## Ag₂SnF₆ in P4₂/mnm
r2SCAN results
B0: 49 GPa

## Ti₃SiN₄ in Pm3̄m
r2SCAN results
B0: 248 GPa

## TbGa₆ in P4/nbm
r2SCAN results
B0: 70 GPa

## Ba₃SnO₅ in I4/mcm
r2SCAN results
B0: 67 GPa

## stillwellite-type calcium borophosphate
r2SCAN results
B0: 107 GPa

## SmCo₂In in Pmma
r2SCAN results
B0: 89 GPa

## Sr₄Bi₂O in I4/mmm
r2SCAN+rVV10 results
B0: 43 GPa

## Sr₃V₂O₈ (strontium orthovanadate) in R3̄m
r2SCAN results
B0: 88 GPa

## CaNiO₃ in P6₃mc
r2SCAN+U results
B0: 86 GPa

## GeSb₄S₇ in P3̄m1
r2SCAN+rVV10 results
B0: 34 GPa

## anti-K2NiF4-type Ba₄Bi₂O
r2SCAN+rVV10 results
B0: 37 GPa

## Sr₂MgIrO₆ in Fm3̄m
r2SCAN results
B0: 143 GPa

## SmAsSe in P4/nmm
r2SCAN results
remark: In frozen waves, with the same functional and other k-points, the mode nearest to the one at 254i cm⁻¹ lies at 225i, so that frequency is doubtful
B0: 82 GPa

## hibonite (calcium hexaaluminate)
r2SCAN results
B0: 216 GPa

## Ca₂IrO₄ in Cmmm
r2SCAN results
remark: In frozen waves, with the same functional and other k-points, the mode nearest to the one at 581i cm⁻¹ lies at 410i, so that frequency is doubtful
B0: 106 GPa

## V2MoO6 in P42/mnm
r2SCAN+U results
remark: In frozen waves, with the same functional and other k-points, the mode nearest to the one at 320i cm⁻¹ lies at 347i, so that frequency is doubtful; In frozen waves, with the same functional and other k-points, the mode nearest to the one at 226 cm⁻¹ lies at 211, so that frequency is doubtful
B0: 252 GPa

## Fe₃O₄ (iron(II,III) oxide) in Imma
r2SCAN+U results
B0: 190 GPa
observed: Fe3O4 (inverse spinel, Fd-3m): bulk modulus 180 GPa (single crystal, single-crystal XRD in diamond anvil cell)

## cubic tin telluride
r2SCAN+rVV10 results
B0: 47 GPa
observed: bulk modulus 43.3 GPa (cubic, single crystal, 250 K, from single-crystal elastic constants)

## T′-La2PdO4 in I4/mmm
r2SCAN results
B0: 134 GPa

## CaAgBi in P6₃/mmc
r2SCAN+rVV10 results
B0: 41 GPa

## beta-Mn-type Mo₃Al₂C
r2SCAN results
B0: 239 GPa
observed: bulk modulus 221.5 GPa (293 K, synchrotron powder XRD in a diamond anvil cell)

## Ba₆Zn₇F₂₆ in C2/m
r2SCAN results
B0: 69 GPa

## Ba₄Zr₃TiO₁₂ in P4/mmm
r2SCAN results
B0: 166 GPa

## Remeika phase Y₃Co₄Ge₁₃
r2SCAN results
B0: 114 GPa